Crystal & Symmetry & Case & measured & Theory & Remark & Cell volume per atom [Å³/atom] \\
\hline
B6N5P & Cm & - & - & DFT-PBEsol & - & 7 \\
HfTa2N3 & P-3m1 & - & - & SevenNet-0 (machine-learned potential) & - & 11 \\
SnMgN$_{2}$ & P3m1 & (11$\bar{2}$0) biaxial strain, ε = -1.6% & - & DFT-PBE & - & 14 \\
TiMoP & Pmn21 & +1.2% biaxial strain in the (001) plane & - & DFT-PBEsol & - & 14 \\
Al2GeSiO7 & Cm & - & - & WC & - & 11 \\
Be$_{4}$CdSe$_{5}$ & I$\bar{4}$m2 & - & - & SevenNet-0+D3(BJ) (machine-learned potential) & - & 19 \\
MoZrTi$_{2}$C$_{4}$ & C2/m & (001) biaxial strain, ε = -1.5% & - & DFT-PBE & - & 11 \\
Ge$_{3}$Si$_{3}$N$_{8}$ & Pm & -1% uniaxial deformation along [001] & - & DFT-PBEsol & - & 11 \\
GeSi$_{3}$O$_{8}$ & P3 & - & - & DFT-r2SCAN & - & 16 \\
Li$_{2}$AuTi & P4/mmm & - & - & PET-OMat-S (machine-learned potential) & - & 16 \\
AlNb$_{4}$C$_{3}$ MAX phase & - & +1.5% uniaxial deformation along [1$\bar{1}$00] & - & PET-OMat-S (machine-learned potential) & - & 13 \\
HfTi$_{2}$PbS$_{6}$ & P4/mmm & - & - & DFT-PBE & - & 20 \\
GeSi$_{2}$O$_{6}$ & C2 & +0.5% uniaxial deformation along [010] & - & PET-OMat-S (machine-learned potential) & - & 14 \\
NiCoB & Fmmm & under 16 GPa pressure & - & SCAN & doubtful & 8 \\
MnCoPt3Ni3 & P-4m2 & - & - & DFT-PBE & - & 13 \\
wurtzite InN & P63mc & +3% uniaxial strain along [0001] & unstrained InN (P63mc): volume 15.39 Å³/atom (diffraction) & DFT-PBE & - & 16 \\
fluorite CdF2 & Fm-3m & -2.4% biaxial strain in the (001) plane & unstrained CdF2 (Fm-3m): volume 13.03 Å³/atom (diffraction) & MACE-MPA-0 (machine-learned potential) & - & 13 \\
CsCl-type CsBr & Pm$\bar{3}$m & under 3 GPa pressure & - & PBEsol+D3 & - & 33 \\
In4As3Sb & Amm2 & -1.5% biaxial strain in the (001) plane & - & DFT-PBE & - & 31 \\
YAlN2 & P3m1 & - & - & optB88-vdW & - & 14 \\
VCuSSe & Pmm2 & - & - & DFT-PBEsol & - & 20 \\
SbAlP2 & R3m & - & - & DFT-PBE & - & 27 \\
Au$_{3}$Mn$_{3}$O$_{8}$ & R32 & - & - & PET-OMat-S (machine-learned potential) & - & 13 \\
SrV2As2 & P-3m1 & - & - & DFT-PBEsol & - & 20 \\